Simulation summary

Q: What does HSE give for Ta3Mo8 in C2/m?
A: The electronic density of states near the Fermi level (within about 0.4 eV) is 0.389 states/eV per atom.

Q: What does GGA-PBEsol give for an Y substitutional on Sc in C15 Ir2Sc in Fd-3m, cubic (substituted fraction x = 1/8)?
A: The electronic density of states near the Fermi level (within about 0.4 eV) is 0.789 states/eV per atom.

Q: What does rev-vdW-DF2 give for the (1 0 0) facet of SnSrLi2Se4 in I-42m, tetragonal (10.5 Å thick film) (remark: doubtful: it includes the strain energy of another functional's geometry)?
A: The γ_surf is 0.47 J/m^2.

Task: estimate the HSE result for Pb2TeS in Pmmm.
Answer: calculated energy band gap 0.67 eV

Task: estimate the r²SCAN result for the neutral Mn vacancy in MnCsBr3 in P63/mmc, hexagonal (30-atom supercell) (remark: not the ground state).
Answer: net magnetic moment of the simulation cell (spin only) 23 μB and maximum atom-resolved spin moment 4.576 μB

Q: What does DFT-LDA give for an Ir substitutional on Mg in Mg2PN3 in Cmc21, orthorhombic (substituted fraction x = 1/12) (remark: doubtful: it includes the strain energy of another functional's geometry)?
A: The substitutional energy is 5.68 eV.

Task: estimate the GGA-PBEsol result for Ag4In4Te3Se5 in P1.
Answer: enthalpy of mixing ΔH_mix from the Pna21 end members AgInSe2 and AgInTe2 8.801 meV/atom

Task: estimate the HSE result for neutral antisite La on the Sc sublattice (site 2 of 2) in Sc6YLa in P-6m2, hexagonal (24-atom supercell).
Answer: electronic density of states near the Fermi level (within about 0.4 eV) 1.232 states/eV per atom

Task: estimate the GGA-PBEsol result for a neutral Lu vacancy (site 2 of 3) in LaY2Lu3O9 in Cm (30-atom cell, from the pure elements).
Answer: E_form 12.72 eV

Q: What does BEEF-vdW give for Sn2GaY6 in P-62m, hexagonal (remark: doubtful: it includes the strain energy of another functional's geometry)?
A: The enthalpy of formation is -0.53 eV atom⁻¹.

Q: What does HSE give for a C substitutional on N (next to 1 Hf and 5 Ti) in ordered Hf0.5Ti2.5N2 in P-1, triclinic (substituted fraction x = 1/12)?
A: The substitutional energy is 1.42 eV.

Q: What does GGA-PBEsol give for Ta2TiW3Mo10 in Pmmm?
A: The atomic volume is 15.6 Å³/atom.

Q: What does HSE give for ordered In0.25Al0.75N in P21, monoclinic?
A: The lattice constant a is 5.556 Å, the lattice constant b is 5.133 Å and the c is 6.430 Å.

Task: estimate the r2SCAN+rVV10 result for a Sc substitutional on Ti in GaPt2Ti2Sb in I-42d, tetragonal (substituted fraction x = 1/8).
Answer: calculated max. energy gap near E_F 0.889 eV and calculated electronic gap between occupied and empty levels 0.000 eV

Task: estimate the B3LYP result for a W substitutional on Sn in SnSrO3 in Imma, orthorhombic (substituted fraction x = 1/6) (remark: doubtful: differences from other cells or methods may come from unequal k-meshes, smearings or other settings).
Answer: maximum atom-resolved spin moment 1.063 μB

Task: estimate the DFT-LDA result for the (0 0 1) facet of rock-salt YSe (5.7 Å thick film).
Answer: E_vac − E_F 3.33 eV

Q: What does HSE give for a Si substitutional on O in ferroelectric TaLiO3 (substituted fraction x = 1/24)?
A: The calculated max. energy gap near E_F is 2.996 eV and the calculated electronic gap between occupied and empty levels is 1.198 eV.
When undoped TaLiO3 (R3c) is measured, the band gap is 4.8 eV (powder, UV-vis diffuse reflectance).

Task: estimate the r²SCAN result for ordered AgGaTe0.25S0.25Se1.5 in P1, triclinic.
Answer: enthalpy of formation -0.40 eV atom⁻¹

Q: What does GGA-PBEsol give for the (11-20) surface of HgGa4P4Se in R3m (7.8 Å film)?
A: The conduction band minimum below the vacuum level is 4.13 eV.

Task: estimate the DFT-LDA result for the (1 1 0) facet of Al5Ni4Ru in C2/m, monoclinic (7.7 Å thick film).
Answer: E_vac − E_F 4.78 eV

Task: estimate the HSE03 result for the neutral H interstitial in Bi4Ag3YBa2 in P-4m2, tetragonal (30-atom supercell).
Answer: electronic density of states near the Fermi level (within about 0.4 eV) 0.275 states/eV per atom

Q: What does rMS-RPBEl give for an atomically thin sheet of ordered GeSe0.25S0.25Te0.5 (remark: doubtful)?
A: The E_vac − E_VBM is 4.03 eV.

Task: estimate the rVV10 result for a Ni substitutional on S in hexagonal GaS (substituted fraction x = 1/16).
Answer: substitutional energy 2.81 eV

Q: What does r²SCAN give for the (1 0 0) facet of Pd2Nb in I4/mmm, tetragonal (10.0 Å thick film)?
A: The E_vac − E_F is 4.33 eV.

Q: What does PET-MAD-S 1.6 (machine-learned potential) give for the (1 0 0) facet of Zn3Pd in I4/mmm, tetragonal (9.4 Å thick film)?
A: The γ_surf is 1.27 J/m^2.

Task: estimate the r²SCAN result for RhIrLa6O14 in C2/m, monoclinic (remark: doubtful).
Answer: polycrystalline shear modulus in the Voigt-Reuss-Hill approximation 60.68 GPa, VRH-averaged elastic modulus E 156.5 GPa, enthalpy of mixing ΔH_mix from the Cmcm end members La3IrO7 and La3RhO7 -10.26 meV/atom, ν_H 0.290, polycrystalline P-wave velocity 5.392 km/s and transverse wave speed c_T in a polycrystalline solid 2.934 km/s

Q: What does PBEsol0 give for ordered Hf0.5Zr0.5SSe in P3m1, trigonal?
A: The calculated max. energy gap near E_F is 1.989 eV and the calculated electronic gap between occupied and empty levels is 1.989 eV.

Task: estimate the HSE result for the (1 1 0) facet of Co2WTi3 in P4/mmm, tetragonal (8.6 Å thick film).
Answer: calculated energy band gap 0.00 eV

Q: What does r²SCAN give for IrK2O4 in C2/m, monoclinic?
A: The electronic density of states near the Fermi level (within about 0.2 eV) is 0.414 states/eV per atom, the spin polarization around the Fermi energy is 98.92 % and the maximum atom-resolved spin moment is 0.410 μB.

Task: estimate the GGA-PBEsol result for neutral antisite Au on the Cu sublattice in CuAu3Pd2 in C2/m, monoclinic (36-atom supercell, elemental reference states).
Answer: E_form 0.21 eV

Q: What does optB88-vdW give for a N substitutional on S (site 4 of 8) in SnWTa2S8 in P1, triclinic (substituted fraction x = 1/16) (remark: doubtful: it includes the strain energy of another functional's geometry)?
A: The substitutional energy is 0.80 eV.

Task: estimate the HSE result for the (0 1 0) facet of Al3Ni7 in C2/m, monoclinic (3.6 Å thick film).
Answer: electronic density of states near the Fermi level (within about 0.2 eV) 0.413 states/eV per atom